Computed values

Pt$_4$CoNi (P4/mmm), 1 + 1 superlattice | r2SCAN meta-GGA | volume: 13.9 Å³/atom
Ir$_3$Ni$_2$ (R$\bar{3}$m) | PET-OMat-S (machine-learned potential) | volume: 13.2 Å³/atom
Hf$_3$Zr$_3$Pt$_4$Ni$_2$ (Pm), 1 + 1 superlattice | HSE06 hybrid DFT | volume: 18.0 Å³/atom
L12 TiRh$_3$ | DFT (PBEsol) | volume: 13.7 Å³/atom; vs experiment: volume = 13.96 Å³/atom (diffraction)
CoZnSn (Amm2) | DFT (PBEsol) | volume: 16.4 Å³/atom
MnMoCo2Ni4 (P4/mmm), 1 + 1 superlattice | DFT (PBEsol) | volume: 11.0 Å³/atom
SiGeS$_4$ (P$\bar{3}$m1), 1 + 1 superlattice | DFT-LDA | volume: 18.0 Å³/atom
Pd$_2$NiPtSi$_2$ (P$\bar{4}$m2), 1 + 1 superlattice | HSE06 hybrid DFT | volume: 13.6 Å³/atom